According to optB88-vdW, WCrO6 [Amm2] has an atomic volume of 14 Å^3/atom.

According to GGA-PBEsol, SrPbZrHfO6 [I-4] has an atomic volume of 14 Å^3/atom.

According to CHGNet 0.3.0 (machine-learned potential), rutile-type ZrO2 [P4_2/mnm] has an atomic volume of 13 Å^3/atom. Experimentally, ZrO2 (P21/c) has a volume of 11.72 Å³/atom (diffraction).

At the rVV10 level, MoReTe4 [P-6m2] (pressure: 3 GPa) shows an atomic volume of 25 Å^3/atom.

At the MACE-MPA-0+D3(BJ) (machine-learned potential) level, LaSc2N3 [P-3m1] shows an atomic volume of 13 Å^3/atom.

At the LDA+SOC level, PbS2 [P42/nmc] shows an atomic volume of 24 Å^3/atom.

According to GGA-PBEsol, Li2CoGeO4 [P2/m] has an atomic volume of 9 Å^3/atom.

At the PET-OMat-S (machine-learned potential) level, Heusler MnFe2Si (ε_[111] = -2%, uniaxial) shows an atomic volume of 11 Å^3/atom. In experiments on unstrained MnFe2Si (Fm-3m), the volume is 10.92 Å³/atom (diffraction).